DFT results

MgZnGe2O6 [C2/c] by r2SCAN => volume per atom 11.0 Å^3/atom
tetragonal Ga₄AlN₄As [I4̄m2], at 20 GPa by rev-vdW-DF2 => volume per atom 11.9 Å^3/atom
tetragonal Sr₂CuInO₃S [P4/nmm], (001) biaxial strain, ε = -0.8% by HSE06 => volume per atom 16.1 Å^3/atom
tetragonal CdAg [I4₁/amd] by LDA => volume per atom 17.4 Å^3/atom; vs experiment: CdAg (Pm-3m): volume = 18.46 Å³/atom (diffraction)
orthorhombic Ir₅RhCo₄ [Amm2] by PBEsol => volume per atom 12.5 Å^3/atom
tetragonal Ba₃Ti₂S₆ [I4/mmm], (001) biaxial strain, ε = -0.5% by MACE-MPA-0 (machine-learned potential) => volume per atom 25.9 Å^3/atom
TiSe2 [P21/c] by r2SCAN => volume per atom 21.0 Å^3/atom; vs experiment: TiSe2 (P-3m1): volume = 21.80 Å³/atom (diffraction)
monoclinic Mg₂ZnC₃N₆ [C2/m], at 16 GPa by LDA => volume per atom 9.1 Å^3/atom
La4PAsSb2 [P2/m] by r2SCAN => volume per atom 31.9 Å^3/atom
triclinic Cd₂SiGePAs₃ [P1] by PET-OMat-S (machine-learned potential) => volume per atom 24.7 Å^3/atom
cubic Rh₂CuSi [Fm3̄m] by PBEsol => volume per atom 12.4 Å^3/atom
tetragonal Cs₂ZnF₅ [P4/mmm], (001) biaxial strain, ε = +2% by MS-PBEl => volume per atom 23.8 Å^3/atom
orthorhombic Cu₂SnS₃ [Imm2], at 3 GPa by r²SCAN+SOC => volume per atom 19.3 Å^3/atom; vs experiment: Cu2SnS3 (Cc) at ambient pressure: volume = 20.11 Å³/atom (diffraction)
K2NiF4-type Ca₂SiO₄ [I4/mmm] by r2SCAN => volume per atom 10.6 Å^3/atom; vs experiment: Ca2SiO4 (P21/c): volume = 12.38 Å³/atom (diffraction)
tetragonal B₃As₂Sb [P4̄m2] by PBE0+SOC => volume per atom 14.9 Å^3/atom
ScInZnSe3 [Cmcm], +2% biaxial strain in the (010) plane by PBEsol => volume per atom 23.9 Å^3/atom
orthorhombic Ta₂TiC₃ [Immm] by SG4 => volume per atom 10.6 Å^3/atom
trigonal Eu₃Bi₂ [P3̄m1] by PBEsol+U => volume per atom 37.7 Å^3/atom
tetragonal ordered CdTe₀.₅Se₀.₅ [P4̄m2] by bond-order (force field) => volume per atom 30.6 Å^3/atom
orthorhombic VAu₂ [Cmcm] by PBEsol => volume per atom 16.0 Å^3/atom; vs experiment: volume = 15.93 Å³/atom (diffraction)
monoclinic AgNCO [P2₁/m], (001) biaxial strain, ε = -1% by r²SCAN+D3(BJ) => volume per atom 14.0 Å^3/atom; vs experiment: unstrained AgNCO (P21/m): volume = 14.89 Å³/atom (diffraction)
orthorhombic VRh [Cmmm] by SevenNet-l3i5 (machine-learned potential) => volume per atom 13.8 Å^3/atom; vs experiment: VRh (P4/mmm): volume = 13.58 Å³/atom (diffraction)
trigonal GeSi₂ [P3m1] by PET-OMat-S (machine-learned potential) => volume per atom 21.4 Å^3/atom
trigonal InAl₃N₂As₂ [P3m1], (112̄0) biaxial strain, ε = +0.5% by vdW-DF2 => volume per atom 19.2 Å^3/atom
SrMgAg [P4/nmm] by PET-OMAD-S (machine-learned potential) => volume per atom 27.5 Å^3/atom
cubic Co₂AlSi [Fm3̄m], (110) biaxial strain, ε = +1.6% by LDA => volume per atom 10.7 Å^3/atom
monoclinic Nb₆Cr [C2/m], +1% [100] uniaxial strain by r²SCAN+rVV10 => volume per atom 17.0 Å^3/atom
ZnY2Sc [P4/mmm] by PBEsol => volume per atom 24.7 Å^3/atom
tetragonal PdNi₂Al [P4/mmm], -1.5% [001] uniaxial strain by PET-OMat-S (machine-learned potential) => volume per atom 12.4 Å^3/atom
rhombohedral BaPdNiAl [R3m] by r2SCAN => volume per atom 22.7 Å^3/atom
trigonal W₂Si [P3̄m1] by HISS+SOC => volume per atom 14.6 Å^3/atom
tetragonal BaAg₂Ge₂ [I4/mmm] by PET-OMAD-S (machine-learned potential) => volume per atom 22.1 Å^3/atom; vs experiment: volume = 22.42 Å³/atom (diffraction)